r2SCAN meta-GGA gives rhombohedral SrBiO3 in R3, rhombohedral an atomic volume of 16.5 Å3/atom. In experiments on SrBiO3 (P21/c), the volume is 15.38 Å³/atom (diffraction).

optPBE-vdW predicts that a neutral C interstitial in Ti3Mo3Al2 in R32 (32-atom cell, from the pure elements) (remark: doubtful: it includes the strain energy of another functional's geometry) has a defect formation energy of 0.81 eV.

r2SCAN meta-GGA gives a neutral Hf-site vacancy in cubic MnHfF6 in Fm-3m, cubic (32-atom cell) an avg. 1NN radial relaxation around the defect (+ outward, − inward) of 0.369 Å and a max. displacement of host atoms of 0.369 Å.

r2SCAN meta-GGA gives trigonal RbAg3Te2 in P-3m1, trigonal a calculated widest gap in the density of states around EF of 1.939 eV and a calculated E_LUMO − E_HOMO of 1.939 eV.

r2SCAN meta-GGA gives the (100) tetragonal Sr2CaAu2 surface in P4/mbm, tetragonal (12.1 Å film) an electronic density of states near the Fermi level (within about 0.2 eV) of 0.601 states/eV per atom.

WC predicts that the (100) tetragonal La3CoBi surface in I4/mcm, tetragonal (3.7 Å film) (remark: doubtful: it includes the strain energy of another functional's geometry) has a surface energy per unit area of 1.07 J/m2.

HSE06 hybrid DFT predicts that a neutral S-on-Te antisite in hexagonal MoWS2Te2 in P-6m2, hexagonal (24-atom cell) has a calculated E_LUMO − E_HOMO of 0.143 eV.

r2SCAN+SOC gives the (001) tetragonal Ti4Pd surface in I4/mmm, tetragonal (8.5 Å film) an electronic density of states near the Fermi level (within about 0.2 eV) of 1.120 states/eV per atom.